DFT results

According to PBEsol, CMo2 [P-3m1, no. 164] (-0.75% biaxial strain in the (10-10) plane) has a mean density of states in a window of roughly ±0.2 eV centred on EF of 0.462 states/eV per atom, a Fermi velocity averaged over the Fermi surface of 6.483 10⁵ m/s, a strain energy of 2.549 meV per atom and an avg. in-plane stress (+ = tension) of -4.474 GPa.
According to PBEsol, Fe7Ga [I4/mmm, no. 139] (+1.5% biaxial strain in the (110) plane) has a softest optical mode frequency at q = 0 (negative if unstable) of 152.7 cm⁻¹.
At the r2SCAN level, Co3CdN [Pm-3m, no. 221] shows an E_f of 0.1 eV per atom.
According to r2SCAN, PbCd2Se3 [Imm2] (remark: without LO-TO splitting) has a highest phonon wavenumber at q = 0 (without LO–TO splitting) of 178 cm⁻¹.
At the PET-OMat-S (machine-learned potential) level, Ge5Si2C [Cmm2, no. 35] shows a softest optical mode frequency at q = 0 (negative if unstable) of 87.15 cm⁻¹.
According to vdW-DF3-opt1, LaScCu2 [Fm-3m, no. 225] has a mean density of states in a window of roughly ±0.2 eV centred on EF of 0.916 states/eV per atom.
According to MS-PBEl, ordered NbSe0.5S0.5 [Pmm2, no. 25] has an average volume per atom of 17 Å3/atom.
At the r2SCAN+rVV10 level, Hf3NbS8 [P-3m1, no. 164] shows a mass per unit volume of 5.679 g/cm3, a mean NN distance of 2.508 angstrom, a lattice parameter along the a axis of 7.131 angstrom, a cell parameter along the c axis of 5.875 angstrom and an average of the 6 shortest interatomic distances from the Hf site of 2.536 angstrom.
At the TM level, PdTe2 [P-3m1] (-1.5% uniaxial strain along [0001]) shows a mean density of states in a window of roughly ±0.2 eV centred on EF of 0.486 states/eV per atom, a Fermi velocity averaged over the Fermi surface of 6.514 10⁵ m/s, a strain energy of 0.840 meV per atom and a stress along the uniaxial loading direction (positive for tension) of -0.676 GPa.
According to r2SCAN+rVV10, Pb2SnBr6 [R-3m] (at 4 GPa) has an average volume per atom of 30 Å3/atom.
At the PBEsol level, Mg4Cd2TeSe5 [P1, no. 1] shows a conduction-band effective mass of 0.16 m₀.
At the PBEsol level, ordered Cs0.5Rb0.5CaAs0.5Sb0.5 [P4mm, no. 99] shows a computed band gap Eg of 1.5 eV.
At the PET-MAD-S 1.6+D3(BJ) (machine-learned potential) level, HgGeCl6 [R-3, no. 148] shows an elastic tensor component C11 of 47.09 GPa, an elastic tensor component C12 of 30.00 GPa, an elastic tensor component C13 of 24.31 GPa, an elastic tensor component C33 of 68.42 GPa and an elastic tensor component C44 of -0.34 GPa.
According to HSE06, Mg2Si3 [Pnnm] has a computed band gap Eg of 0.0 eV.
According to r2SCAN, Zn3AgCu2 [P4/mmm] has an average volume per atom of 13 Å3/atom.
According to HSE06, SnS [I4/m, no. 87] has a computed band gap Eg of 1.2 eV. In the lab, SnS (orthorhombic (GeS-type, Pnma)) shows a band gap of 1.16 eV (single crystal, 20 K, x-polarised optical absorption).